Task: estimate the r²SCAN+rVV10 result for C₆H₅AgN₂O₂S (#14).
Answer: mean atoms-in-molecules (AIM) basin volume for Ag 19.9 Å^3, mean atoms-in-molecules (AIM) basin volume for C 7.9 Å^3, mean atoms-in-molecules (AIM) basin volume for O 15.4 Å^3, mean atoms-in-molecules (AIM) basin volume for N 14.1 Å^3, mean atoms-in-molecules (AIM) basin volume for H 5.5 Å^3 and mean atoms-in-molecules (AIM) basin volume for S 18.9 Å^3

Task: estimate the r²SCAN+U result for starovaite (KCu₅V₃O₁₃).
Answer: volume per atom 12.0 Å³ per atom
When it is measured, the volume is 12.09 Å³/atom (diffraction).

Task: estimate the r²SCAN+rVV10 result for C₈H₇O₉Tb (#2).
Answer: Pugh ratio (K/G) 1.77, longitudinal sound velocity 4.96 km s⁻¹, shear-wave speed cs 2.82 km s⁻¹, mean acoustic wave velocity 3.13 km s⁻¹, Debye temperature 445 K and minimum lattice thermal conductivity 1.3 W/(m K)

Task: estimate the r²SCAN result for the lead zirconium titanium oxide Pb₅Zr₃Ti₂O₁₅ (#160).
Answer: mean atoms-in-molecules (AIM) basin volume for Pb 20.7 Å^3, mean atoms-in-molecules (AIM) basin volume for Zr 10.0 Å^3, mean atoms-in-molecules (AIM) basin volume for Ti 7.1 Å^3 and mean atoms-in-molecules (AIM) basin volume for O 13.2 Å^3

Q: What does HSE06 give for BaMg3Sn3 (P21/m)?
A: The calculated band gap with SOC is 0.00 eV.

Task: estimate the r²SCAN+rVV10 result for the cesium cerium copper iodide CsCeCuI₆ (#5).
Answer: mean atoms-in-molecules (AIM) basin volume for Cs 41.1 Å^3, mean atoms-in-molecules (AIM) basin volume for Ce 20.8 Å^3, mean atoms-in-molecules (AIM) basin volume for Cu 15.8 Å^3 and mean atoms-in-molecules (AIM) basin volume for I 52.3 Å^3

Task: estimate the r²SCAN+rVV10 shifted to the HSE06 gap result for ordered Rb₀.₂K₀.₈Cl (#12).
Answer: refractive index extrapolated to infinite wavelength 1.54, ε∞ 2.39, refractive index at 589 nm 1.56, long-wavelength refractive-index anisotropy 0.000, birefringence Δn at 589 nm 0.000 and Abbe number 51

Q: What does r²SCAN give for intermetallic Sc₄Rh₂PtSn (#166)?
A: The calculated band gap Eg is 0.00 eV.

Task: estimate the r²SCAN+rVV10 result for the ytterbium aluminum chloride YbAl₂Cl₈ (#142).
Answer: modulus of rigidity (G) 2.8 GPa, Young's modulus 7.9 GPa, negative ratio of transverse to axial strain 0.42, ρ 2.76 g/cm^3, hydrostatic bulk modulus 16.0 GPa and universal elastic anisotropy (AU) 1.1

Q: What does r²SCAN+rVV10 give for C30H22F10N2O4 (P-1)?
A: The me* (⊥ ac) is 6.0 mₑ.

Task: estimate the r²SCAN result for Ba3NbF10 (Cmcm).
Answer: stiffness matrix element C11 98.2 GPa, stiffness matrix element C12 49.0 GPa, stiffness matrix element C13 55.3 GPa, stiffness matrix element C22 96.3 GPa, stiffness matrix element C23 47.5 GPa and stiffness matrix element C33 111 GPa

Q: What does r²SCAN+U give for the thallium manganese molybdenum oxide TlMnMoO₆ (#149)?
A: The μ0M is 0.34 T and the Fermi-level spin polarization is -5 %.